We ran MACE-MPA-0 (machine-learned potential) on Ag2SnCdCl6 (R3) and found that its bulk modulus K is 38 GPa.

When monoclinic AlNb (#11) is calculated with HSEsol, the computed VBM–CBM gap is 0.00 eV.

When ferroelectric LiNbO3 (R3c) (-0.5% biaxial strain in the (0001) plane) is calculated with DFT (r2SCAN), the cell length a is 5.112 Å, the unit-cell parameter c is 13.93 Å, the crystal density is 4.674 g/cc, the mean nearest-neighbor separation is 1.909 Å, the shortest O nearest-neighbour distance is 1.877 Å and the distance from oxygen to the furthest atom in its first coordination sphere is 2.233 Å. Experiment gives unstrained LiNbO3 (R3c) a density of 4.7 g/cm³ (single crystal, Li-deficient). Experiment gives unstrained LiNbO3 (trigonal, distorted ilmenite type, R3c) a = 5.147, c = 13.856 Å (single crystal).

When tetragonal Au₂BaB₂ (#139) (constrained to the BaRh₂B₂ lattice) is calculated with hybrid DFT (HSE06), the computed VBM–CBM gap is 0.00 eV.

When orthorhombic RuSi (#62) is calculated with LAK (remark: doubtful: it includes the strain energy of another functional's geometry), the formation energy is -0.53 eV per atom. In experiments on RuSi (phase not stated), the formation enthalpy is -84.5 kJ/mol (298 K).

When Na2AlInH8 (Amm2) is calculated with DFT (r2SCAN), the average nearest-neighbor distance around Al (CN = 4) is 1.626 Å.

We ran DFT-PBEsol on tetragonal Zn₅MgNi (#123) and found that its bulk modulus K is 83 GPa.

We ran DFT-PBEsol on tetragonal ordered ZnS₀.₈Te₀.₂ (#119) and found that its ΘD (elastic) is 314.6 K.

We ran rev-vdW-DF2 on hexagonal HgSnSe₂ (#186) (remark: without LO-TO splitting) and found that its highest-frequency Γ mode without LO–TO splitting is 182 cm^-1.

We ran PET-OMat-S (machine-learned potential) on δ-SnAu (#194) and found that its V/N is 23.9 Å3/atom. Experimentally, it has a volume of 22.35 Å³/atom (diffraction).

We ran PBEsol+DMFT on full-Heusler SnRu₂Hf and found that its maximum dynamically screened moment of a d shell in the paramagnetic state is 0.024 Bohr magnetons, its maximum short-time (τ = 0) d-shell moment is 1.428 Bohr magnetons and its mass enhancement m*/m is 1.150.

When monoclinic SbSO₃F (#11) is calculated with DFT-PBEsol, the average electron effective mass is 0.92 m₀.

We ran DFT (r2SCAN) on ZrTiMoN3 (P312) and found that its V/N is 10.7 Å3/atom.

We ran hybrid DFT (HSE06) on tetragonal B₂NP (#115) (ε_biax = +1.5% in the (110) plane) and found that its computed VBM–CBM gap is 2.06 eV.

When rhombohedral Co₂AuLa (#160) is calculated with DFT (r2SCAN), the DOS within ~0.2 eV of EF is 0.479 states/eV per atom, the mean Fermi speed is 3.269 10⁵ m/s, the DOS spin polarization near EF is -30.12 % and the highest spin moment of any atom is 1.835 Bohr magnetons.

We ran DFT (r2SCAN) on MgTaNi2 (Fm-3m) (on the lattice of MgTaRu2) and found that its DOS within ~0.2 eV of EF is 0.876 states/eV per atom, its mean Fermi speed is 3.320 10⁵ m/s and its highest spin moment of any atom is 0.001 Bohr magnetons.

We ran DFT (r2SCAN) on Mg3BN3 (P4/mmm) (at 8 GPa) and found that its (V − V0)/V0 is -5.476 %.

We ran BLYP on cubic Ag₃CrSe₄ (#215) and found that its DOS within ~0.2 eV of EF is 0.540 states/eV per atom, its DOS spin polarization near EF is 53.72 % and its highest spin moment of any atom is 1.595 Bohr magnetons.

We ran rSCAN on trigonal ZrMg₂N₂ (#164) (uniaxially strained by -3% along [0001], zero transverse strain) and found that its DOS within ~0.2 eV of EF is 0.229 states/eV per atom, its elastic strain energy is 9.222 meV per atom and its uniaxial normal stress (compression negative) is -7.366 GPa.

We ran DFT (r2SCAN) on CdLa2VO6 (R-3) and found that its V/N is 13.1 Å3/atom.

We ran DFT-PBEsol on orthorhombic ordered ScP₀.₂₅Sb₀.₇₅ (#65) and found that its computed VBM–CBM gap is 0.00 eV.

We ran SCAN0 on ZnAl2O4 spinel (Fd-3m) (-3% biaxial strain in the (110) plane) and found that its computed VBM–CBM gap is 7.21 eV.

When tetragonal AgCuBa₂C (#123) is calculated with DFT-PBEsol, the lowest zone-center optical phonon frequency (negative if imaginary) is 31.22 cm^-1.

When Bi2OTe2 (Cmc21) is calculated with DFT-PBEsol, the G_Hill is 14.94 GPa, the E_VRH is 39.18 GPa, the ν_VRH is 0.311, the longitudinal acoustic velocity (polycrystalline average) is 2.586 km/s and the transverse acoustic velocity vT in polycrystalline form is 1.354 km/s.

We ran DFT (r2SCAN) on tetragonal ordered CoNiAs₀.₂₅P₀.₇₅ (#107) (pressure: 2.5 GPa) and found that its (V − V0)/V0 is -1.186 %.

When K2SnHfTeSe3 (Pm) is calculated with DFT (LDA) (remark: doubtful: it includes the strain energy of another functional's geometry), the energy of mixing ΔE_mix (reference states: K₂SnHfSe₄ and K₂SnHfTe₄, both in space group P2/m) is 10.42 meV per atom.

When LuBiO4 (C2/c) is calculated with DFT-PBEsol (remark: doubtful), the static εr is 24.4.

When Ca2Rh3Ni2B4 (Fmmm) is calculated with DFT (r2SCAN), the DOS within ~0.4 eV of EF is 0.287 states/eV per atom.

We ran rVV10 on trigonal Pd₃TeSe₅ (#156) (remark: without LO-TO splitting) and found that its highest-frequency Γ mode without LO–TO splitting is 203 cm^-1.

We ran DFT (r2SCAN) on Ag5Cu4 (I4/mmm) and found that its crystal density is 9.918 g/cc, its mean nearest-neighbor separation is 2.663 Å and its unit-cell parameter c is 3.646 Å.

We ran DFT (r2SCAN) on YGa3O6 (R3) and found that its formation energy is -2.50 eV per atom.

When rhombohedral VBaF₆ (#166) is calculated with DFT-PBEsol, the elastic stiffness coefficient c44 is 13.31 GPa, the highest spin moment of any atom is 0.824 Bohr magnetons, the ν_VRH is 0.349, the longitudinal acoustic velocity (polycrystalline average) is 4.259 km/s, the transverse acoustic velocity vT in polycrystalline form is 2.051 km/s and the ΘD (elastic) is 285.7 K.